Simulation summary

Crystal  Symmetry  Case  experiment  Functional  Result
Cd7Te6S  R3m  -  -  DFT-r2SCAN  net magnetization 0.00 Bohr magnetons per atom
BaB2C5  Amm2  -  -  r²SCAN+rVV10  net magnetization 0.00 Bohr magnetons per atom
Ag2PbZnS4 (silver lead zinc sulfide)  I-4  (101) facet  -  r²SCAN+rVV10  surface energy σ 0.53 J/m²
MgSeO3  Pnma  -  -  DFT-r2SCAN  net magnetization 0.00 Bohr magnetons per atom
Y2VO8P  I-4m2  -  -  DFT-r2SCAN  heat of formation -3.29 eV/atom
TaMoO4  I41md  -  -  DFT-HSE06  maximum local magnetic moment 1.61 μ_B; magnetic polarization J 0.00 T; energetic preference for ferromagnetism over the lowest-lying alternative ordering -36 meV per magnetic atom
Zr2Ti2C3As  P63/mmc  -  -  DFT-r2SCAN  net magnetization 0.00 Bohr magnetons per atom
EuMg3B8F32  P1  -  -  r²SCAN+rVV10  volumetric mass density 3.02 g/cc; E_hull (compound itself excluded from the hull) 25 meV atom⁻¹; atomisation energy per atom 5.30 eV/atom
CuMg2AlTe4  I-4  -  -  DFT-r2SCAN  volumetric mass density 4.43 g/cc; E_hull (compound itself excluded from the hull) 19 meV atom⁻¹; atomisation energy per atom 3.22 eV/atom
YNb3O6  R-3  -  -  DFT-HSE06  computed energy band gap 1.03 eV
BaFeSi4O10  P4/ncc  -  volume = 14.19 Å³/atom (diffraction)  r²SCAN+U  volume per atom 14.4 Å³/atom
intermetallic HfNi4Zn  F-43m  -  -  DFT-r2SCAN  heat of formation -0.40 eV/atom
intermetallic Li4CaAl2  I4/mmm  -  -  DFT-r2SCAN  average energy of a set of vacancies 0.57 eV
MgZrAs2 (magnesium zirconium arsenide)  P-3m1  (01-13) facet  -  DFT-r2SCAN  surface energy σ 0.98 J/m²
intermetallic KCu9  P-31m  -  -  r²SCAN+rVV10  volume per atom 16.0 Å³/atom
Al4N5H3  P3  -  -  DFT-r2SCAN  net magnetization 0.00 Bohr magnetons per atom
Hf4CuGe4Se12  R3m  -  -  r²SCAN+D4  bulk elastic modulus 34 GPa
Ta  Im-3m  -  -  DFT-r2SCAN  net magnetization 0.00 Bohr magnetons per atom
PbO2  P-3m1  -  PbO2 (β, P42/mnm): optical gap = 1.7 eV  HSE06 with spin-orbit coupling  computed energy band gap 1.62 eV
As2Se3  R3  -  As2Se3 (amorphous): shear modulus = 7 GPa (solid-like (unrelaxed) modulus of the glass), Young's modulus = 17.39 GPa  r²SCAN+rVV10  shear modulus 7 GPa; Young's modulus of elasticity 19 GPa
CaIr2C (calcium iridium carbide)  P4/mmm  (001) facet  -  DFT-r2SCAN  surface energy σ 1.22 J/m²
Li3YB2N4  P-3m1  -  -  an estimate of Ce³⁺'s light (PBEsol ΔSCF and a learned potential's force constants, scaled to measurement)  estimated Ce³⁺ 5d→4f emission energy 2.31 eV
Co2MnFeS4 (cobalt manganese iron sulfide)  I-4  V(S)× center, S-rich  -  DFT-r2SCAN  defect formation energy 4.17 eV
Zn2Hf4N3  P63/mmc  -  -  DFT-r2SCAN  volumetric mass density 11.87 g/cc; E_hull (compound itself excluded from the hull) 116 meV atom⁻¹; atomisation energy per atom 6.01 eV/atom; DOS at the Fermi level 0.22 per eV per atom
LaP5O14  P2_1/c  -  -  DFT-HSE06  computed energy band gap 7.57 eV
Ta12Y4O35Se  Cm  -  -  r²SCANh  volume per atom 12.5 Å³/atom
RbSiF5(10-10) slab  P-3m1  -  -  r²SCAN+rVV10  surface energy σ 0.20 J/m²
AgAlSiTe4  I-4  -  -  DD-RSH-CAM with spin-orbit coupling  computed DD-RSH-CAM minimum direct gap minus fundamental gap 0.74 eV
BeV2O6 (beryllium vanadium oxide)  P-1  -  -  r²SCAN+U  volumetric mass density 2.43 g/cc; E_hull (compound itself excluded from the hull) 43 meV atom⁻¹
ZrNi4Si2  P42/mnm  -  -  DFT-r2SCAN  volumetric mass density 7.27 g/cc; E_hull (compound itself excluded from the hull) 45 meV atom⁻¹; atomisation energy per atom 5.47 eV/atom; DOS at the Fermi level 0.70 per eV per atom
Bi2Sb2Te3  R-3m  -  -  r²SCAN+D4  heat of formation -0.18 eV/atom
KLi2Sb  Fm-3m  -  -  r²SCAN+rVV10  heat of formation -0.63 eV/atom